At the r2SCAN level, tetragonal Nb2Mn (I4/mmm, #139) shows a ΔHf of 0.06 eV/atom.
At the r2SCAN+rVV10 level, CsNaPbO3 (C2/c) shows a ΔHf of -1.44 eV/atom.
According to r2SCAN, rhombohedral KPaAs2 (R-3m, #166) has a ΔHf of -1.03 eV/atom.
At the r2SCAN+U level, Li3Cu(CO3)(PO4) (P21/m) shows a ΔHf of -2.08 eV/atom.
According to r2SCAN, monoclinic RhPt5 (C2/m, #12) has a ΔHf of -0.01 eV/atom.
At the HSE06+D3 level, rhombohedral ordered Mg0.8Zn0.2Se (R3m, #160) shows a ΔHf of -1.28 eV/atom.
At the r2SCAN level, Fe2Ga3 (P-3m1) shows a ΔHf of -0.10 eV/atom.
At the r2SCAN level, tetragonal ZrTaN (P4/nmm, #129) shows a ΔHf of -1.27 eV/atom.
At the r2SCAN level, hexagonal TaN (P-62m, #189) shows a ΔHf of -1.36 eV/atom. When TaN (hexagonal) is measured, the formation enthalpy is -251 kJ/mol (298 K).
At the r2SCAN level, tetragonal Ho5Ni2Bi (I4/mcm, #140) shows a ΔHf of -0.52 eV/atom.
According to r2SCAN, hexagonal ScTaN2 (P63/mmc, #194) has a ΔHf of -1.87 eV/atom.
At the HSE06 level, mullite-type YMn2O5 shows a ΔHf of -2.48 eV/atom.
According to r2SCAN, tetragonal LiAlGeS4 (I-4, #82) has a ΔHf of -1.01 eV/atom.
At the r2SCAN level, rock-salt NaCl shows a ΔHf of -2.10 eV/atom. Experimentally, NaCl (Fm-3m) has a formation enthalpy of -411.2 kJ/mol (298 K, Kubaschewski thermochemical tables).
According to r2SCAN+rVV10, orthorhombic RbNaPbO3 (Cmcm, #63) has a ΔHf of -1.42 eV/atom.
At the r2SCAN level, tetragonal Zr2Zn2Al (I4/mmm, #139) shows a ΔHf of -0.36 eV/atom.